Calculated properties

NiPS₃ (C2/m, No. 12) by rev-vdW-DF2 => calculated band gap 0.36 eV; vs experiment: band gap = 1.6 eV